DFT results

When zirconium(IV) sulfide (ZrS₂) in R3̄m (+2% biaxial strain in the (0001) plane) is calculated with r²SCAN+D3(BJ), the volume per atom is 23.6 Å^3/atom.

When nickel monosilicide (NiSi) in C2/m (on the lattice of PtSi) is calculated with r²SCAN, the density of electronic states g(E) within roughly 0.2 eV on either side of the Fermi level is 0.469 states/eV per atom, the average Fermi velocity is 6.841 10⁵ m/s, the direction-averaged ωp is 6.115 eV and the direction-averaged ρλ is 9.824 10⁻¹⁶ Ω m². As measured, unstrained NiSi (Pnma) has a plasma energy of 3.8 eV (Drude fit to optical constants).

When Cu₂NiSiO₄ in P2/m (+1.6% uniaxial strain along [001]) is calculated with LAK, the total magnetic moment per atom is 0.25 μ_B/atom.

When PtIr₂Cu₃ in P6̄m2 (+1.5% biaxial strain in the (0001) plane) is calculated with HSE, the volume per atom is 13.7 Å^3/atom.

When MgCd3 in I4/mmm is calculated with GGA-PBEsol, the density of electronic states g(E) within roughly 0.2 eV on either side of the Fermi level is 0.357 states/eV per atom, the direction-averaged ωp is 9.215 eV, the intraband plasma energy for polarisation parallel to the basal plane is 9.138 eV, the c-axis Drude plasma frequency is 9.368 eV, the direction-averaged ρλ is 8.268 10⁻¹⁶ Ω m² and the resistivity–mean free path product in the basal plane is 8.450 10⁻¹⁶ Ω m².

We ran GGA-PBEsol on Hf₄GaC₂Se in P6̄m2 and found that its E_f is -1.03 eV atom⁻¹.

We ran PET-OMat-S (machine-learned potential) on In₂Al₃P₄Sb in R3m (+2% biaxial strain in the (11-20) plane) and found that its volume per atom is 25.4 Å^3/atom.

When ordered Mo₀.₅W₀.₅F₅ in P1̄ is calculated with r²SCAN+rVV10, the mean W–neighbor distance (6 nearest neighbors) is 1.873 Å.

When Y₃PtAl₃Sn₂ in P6̄2m is calculated with HSE12s, the volume per atom is 21.8 Å^3/atom.

We ran r²SCAN+rVV10 on Ta₂VMnCo₂ in C2/m (remark: doubtful) and found that its total magnetic moment per atom is 0.50 μ_B/atom.

When InAlGa2As2Sb2 in Pm is calculated with r²SCAN, the me* is 0.06 m₀.

When zincblende cadmium(II) sulfide (+0.5% biaxial strain in the (110) plane) is calculated with PET-OMat-S (machine-learned potential), the average κL at 300 K is 17.54 W/(m K) and the Tr(κL)/3 at 300 K with zero isotopic mass variance is 18.42 W/(m K). Measurements on unstrained CdS (P63mc) find a thermal conductivity of 20 W/(m K) (283 K, handbook value).

We ran GGA-PBEsol on Ti₆HfAl in P6̄m2 (-0.5% biaxial strain in the (0001) plane) (remark: without LO-TO splitting) and found that its highest phonon wavenumber at q = 0 (without LO–TO splitting) is 290 cm⁻¹.

We ran GGA-PBEsol on Y₂SbO₂ in I4/mmm and found that its C33 is 125.0 GPa, its C44 is 24.81 GPa, its Poisson's ratio νH in the Hill approximation is 0.291, its longitudinal acoustic velocity (polycrystalline average) is 4.765 km s⁻¹, its S-wave velocity of the polycrystalline material is 2.589 km s⁻¹ and its Debye temperature from elastic constants is 321.9 K.

When FeCo₂PdN in P4/mmm (+2.25% shear strain between [110] and [001]) is calculated with r²SCAN, the softest optical mode frequency at q = 0 (negative if unstable) is 154.6 cm⁻¹.

When ScIn₂AlO₆ in C2/m is calculated with SG4, the volume per atom is 11.0 Å^3/atom.

When Ba₂LaTaO₆ in I4/m is calculated with PET-MAD-S 1.6 (machine-learned potential), the softest optical mode frequency at q = 0 (negative if unstable) is -45.00 cm⁻¹.

When W₂NbCN₂ in Imm2 is calculated with HSE, the volume per atom is 11.0 Å^3/atom.

When VCrPt₄ in Pmmm (-1.5% uniaxial strain along [010]) is calculated with AM05, the calculated VBM–CBM gap is 0.00 eV.

When BaSrMg2SiGe in Imm2 is calculated with HSE, the volume per atom is 27.4 Å^3/atom.

We ran WC on delta′-niobium mononitride in P6₃/mmc and found that its density of electronic states g(E) within roughly 0.2 eV on either side of the Fermi level is 0.208 states/eV per atom and its average Fermi velocity is 4.433 10⁵ m/s.

When TaW2C2 in C2/m is calculated with HSE12s, the volume per atom is 11.7 Å^3/atom.

When TlNbOBr₄ in C2 (at 4 GPa) is calculated with r²SCAN+rVV10, the first-shell Nb bond distance (max.) is 1.784 Å and the ΔV/V0 is -11.61 %.

When Al₂SSeTe in Cm is calculated with DD-RSH-CAM, the calculated lowest direct band-gap energy E_dir is 2.642 eV.